Calculated properties

crystal; space group; theory; remark; E_form [eV/atom]; expt.
Cd₃Hg₃Se₂Te₄; Cm; MS1; doubtful: it includes the strain energy of another functional's geometry; -0.37; -
Ta5Nb3Pt2; Amm2; DFT (LDA); doubtful: it includes the strain energy of another functional's geometry; -0.21; -
TaCoNiCu; Pmmm; DFT-PBEsol; -; -0.08; -
Au4Sc; I4/m; PET-MAD-S 1.6 (machine-learned potential); -; -0.57; formation enthalpy = -0.5939 eV/atom (high-temperature direct synthesis calorimetry)
ordered Ba₀.₂Sr₀.₈; R-3m; r2SCAN+SOC; -; 0.01; -
NaBiSn₂O₆; R3; DFT-HSE06; -; -1.52; -
LaAlCO; P6₃mc; DFT-r2SCAN; -; -1.62; -
In₃Ga₂AlP₆; Pmm2; PET-OMat-S (machine-learned potential); -; -0.34; -
Ca₂LaGaN; P4/mmm; r2SCAN+SOC; -; -0.84; -
Hf₂CO; P4/mmm; r2SCAN+rVV10; -; -1.92; -
ordered In₀.₂Al₀.₈P₀.₆As₀.₄; I-4m2; PET-MAD-S 1.6 (machine-learned potential); -; -0.62; -
NiInAs; P4/nmm; GAM; -; 0.00; -
AlGa₂Ge; P4/mmm; PET-OMat-S (machine-learned potential); -; 0.10; -
Ba₃Se₂Te; P-3m1; DFT (LDA); -; -1.99; -
Ti₂CGe; R3m; MS-B86bl; doubtful: it includes the strain energy of another functional's geometry; -0.84; -
ordered Ta₀.₂₅Nb₀.₇₅Pd; I4/mmm; DFT-PBEsol; -; -0.34; -
ordered Ge₀.₃₇₅Si₀.₆₂₅; R3m; DFT-PBEsol; -; 0.01; -
ordered Cs₁.₅Na₁.₅As; R-3m; OFR2; -; -0.40; -
Ti2CuAl3; P3m1; DFT (LDA); doubtful: it includes the strain energy of another functional's geometry; -0.10; -
AgInSb; P4/nmm; DFT-PBEsol; -; 0.04; -
Hg2Mn2S3Te; Pm; DFT (LDA); -; -0.17; -
KCl₂; C2/m; BEEF-vdW; -; -1.47; -
AgTlS; P-6m2; DFT (LDA); -; -0.22; AgTlS (Pnma): formation enthalpy = -72.91 kJ/mol (298 K, EMF)
GeAs4STe6; P-3m1; rVV10; -; -0.04; -